Simulation summary

Calculations on monoclinic ScB5N6 (space group #8) with rev-vdW-DF2 yield a volume of 8.3 Å³ per atom. With PBE, we obtain for orthorhombic RuNiSnSi (space group #31) (+2.4% biaxial strain in the (100) plane) a volume of 16.2 Å³ per atom. With PBE, we obtain for tetragonal GaSbP2 (space group #115) (at 1.5 GPa) a volume of 24.7 Å³ per atom. With PBE+D3(BJ), we obtain for monoclinic InTaS2Se2 (space group #6) (+0.5% biaxial strain in the (100) plane) a volume of 23.6 Å³ per atom. Calculations on gamma-TiCu with LDA yield a volume of 13.3 Å³ per atom. As measured, it has a volume of 14.22 Å³/atom (diffraction). Calculations on Ca6SnGeO2 (space group P4/mmm) (+2.4% biaxial strain in the (001) plane) with PBEsol yield a volume of 21.8 Å³ per atom. With vdW-DF-cx, we obtain for zinc-blende WN a volume of 12.5 Å³ per atom. Experimentally, WN (P-6m2) has a volume of 10.23 Å³/atom (diffraction). Calculations on trigonal TaMo7N8 (space group #156) with PBE yield a volume of 10.2 Å³ per atom. Calculations on trigonal HfTi4S3Se7 (space group #156) (+1.2% biaxial strain in the (0001) plane) with r2SCAN+D3(BJ) yield a volume of 22.0 Å³ per atom. With PBEsol, we obtain for NaCl-type LaS a volume of 24.4 Å³ per atom. In the lab, it shows a volume of 25.08 Å³/atom (diffraction). Calculations on InS (space group C2/m) with PBE+D3(BJ) yield a volume of 22.9 Å³ per atom. When InS (Pnnm) is measured, the volume is 23.29 Å³/atom (diffraction). With rSCAN, we obtain for zinc-blende GaBi (space group F-43m) (at 4 GPa) (remark: doubtful: the cell may not be fully relaxed) a volume of 29.7 Å³ per atom. Calculations on Ge2SbGaTe5 (space group P3m1) with rev-vdW-DF2 yield a volume of 28.4 Å³ per atom. With PET-OMat-S (machine-learned potential), we obtain for Sn (space group Pm-3m) a volume of 29.4 Å³ per atom. Experiment gives Sn (I41/amd) a volume of 27.05 Å³/atom (diffraction). With LDA, we obtain for trigonal Cd3MnAs2I2 (space group #156) (spins ferromagnetic) a volume of 30.2 Å³ per atom. Calculations on orthorhombic Al4NAs3 (space group #38) with SevenNet-l3i5 (machine-learned potential) yield a volume of 19.5 Å³ per atom.